## orthorhombic NiGe in Pnma, -0.8% biaxial strain in the (010) plane
r2SCAN meta-GGA results
a-axis lattice constant: 5.241 Å
lattice parameter b: 3.499 Å
cell parameter along the c axis: 5.764 Å
crystallographic density D$_x$: 8.254 g/cc
mean nearest-neighbour (NN) spacing: 2.319 Å
minimum distance from Ge to its nearest neighbors: 2.319 Å
experiment: NiGe (Pnma): a = 5.4, b = 3.45, c = 5.85 Å (powder, X-ray diffraction, on the paper's own axes)

## InTeS in Cmcm, No. 63, under 4.5 GPa pressure
DFT (PBEsol) results
lowest optical phonon frequency at Γ (imaginary shown as negative): -42.48 cm⁻¹